Simulation summary

Compound	Space group	Theory	Volume per atom [Å^3/atom]	experiment
Pd6GaSe2	I4mm	r2SCAN	17	-
LiAu$_{6}$Zn$_{2}$	P4$_{2}$/mnm	r2SCAN	16	-
m = 4 monophosphate tungsten bronze W$_{2}$O$_{4}$(PO$_{4}$)	-	r²SCAN+rVV10	14	volume 13.69 Å³/atom (diffraction)
Ba$_{4}$Zr$_{3}$TiO$_{12}$	I4mm	r²SCANh	14	-
Zn$_{4}$TeSe$_{3}$	Pmm2	HSE06+D3	23	-
HoGa	Cmcm	r2SCAN	23	-
Ca$_{2}$NiTeO$_{6}$	P2$_{1}$/c	r2SCAN	12	-
Sc$_{2}$AlH$_{2}$	I4/mmm	r2SCAN	13	-
CsNa$_{5}$Bi$_{2}$	Immm	r²SCAN+rVV10	40	-
Nb$_{4}$BeC$_{2}$	C2/m	r2SCAN	13	-
Cu$_{2}$Al$_{3}$	P$\bar{3}$m1	r2SCAN	15	-
CsSnIO$_{6}$	P312	r²SCAN+rVV10	18	-